Simulation summary

TaZr [Cmmm, No. 65] / r2SCAN+D3(BJ)-ATM+SOC / E_form 0.18 eV/atom
GeMgN2 [R3m, No. 160] / DFT (PBEsol) / E_form -0.48 eV/atom
tetragonal OSn / r2SCAN+rVV10 / E_form -1.45 eV/atom [measured: formation enthalpy = -285.8 kJ/mol (298 K, Barin thermochemical tables)]
S2Se3Si2Sn2Te3, two-dimensional structure / DFT (PBEsol) / E_form -0.21 eV/atom
GeN8Si2Sn3 [Pm, No. 6] / DFT (PBEsol) (remark: doubtful) / E_form -0.28 eV/atom
Cd2MgO3 [P3m1, No. 156] / MACE-MPA-0 (machine-learned potential) / E_form -1.64 eV/atom
Si8GeC7 [Pm] / r2SCAN meta-GGA (remark: doubtful: it includes the strain energy of another functional's geometry) / E_form 0.40 eV/atom
Ag5Cl3I2 [Immm, No. 71] / PBE+D3(BJ) (remark: doubtful: it includes the strain energy of another functional's geometry) / E_form -0.43 eV/atom
Li2Pd4BiAsO8 [P4mm] / SevenNet-0 (machine-learned potential) / E_form -1.03 eV/atom
Se3TeW2 [C2/m, No. 12], two-dimensional structure, 1 ML / vdW-DF-cx (remark: doubtful: it includes the strain energy of another functional's geometry) / E_form -0.27 eV/atom
TiGe3O8 [Immm] / DFT (PBE) / E_form -1.95 eV/atom
B2CrW [Amm2, No. 38] / SevenNet-l3i5 (machine-learned potential) / E_form -0.47 eV/atom
PtNi6 [C2/m] / DFT (PBE) (remark: doubtful: it includes the strain energy of another functional's geometry) / E_form 0.00 eV/atom
FeMn3Te4 [P-3m1, No. 164] / DFT (PBEsol) / E_form -0.02 eV/atom
Ti2NCl [P-6m2] / PET-OMAD-S (machine-learned potential) / E_form -1.28 eV/atom
Bi4GaInSb2Te12 [Pm, No. 6] / PBE+D3(BJ) / E_form -0.19 eV/atom
CIn2O [R3m, No. 160] / DFT (PBE) / E_form -0.06 eV/atom
CoFeSi4 [R-3m, No. 166] / DFT (PBEsol) (remark: doubtful: it includes the strain energy of another functional's geometry) / E_form -0.46 eV/atom
Te2W [Pmn2_1, No. 31] / PBE+D3(BJ) / E_form -0.09 eV/atom [measured: formation enthalpy = -38 kJ/mol (single crystal, 298.15 K, fluorine combustion calorimetry)]
Al2CdGa2O8Zn [Imm2, No. 44] / MACE-MPA-0 (machine-learned potential) / E_form -2.25 eV/atom
PtSeTe [P-3m1, No. 164] / PW91 (remark: doubtful: it includes the strain energy of another functional's geometry) / E_form -0.35 eV/atom
SSb2Te2 [C2/m, No. 12] / revPBE+D3(BJ) (remark: doubtful: it includes the strain energy of another functional's geometry) / E_form -0.12 eV/atom
rhombohedral CdO3Sn / r2SCAN+rVV10 (remark: doubtful: it includes the strain energy of another functional's geometry) / E_form -1.76 eV/atom
O3SnZn [R32, No. 155] / MACE-MPA-0 (machine-learned potential) / E_form -1.66 eV/atom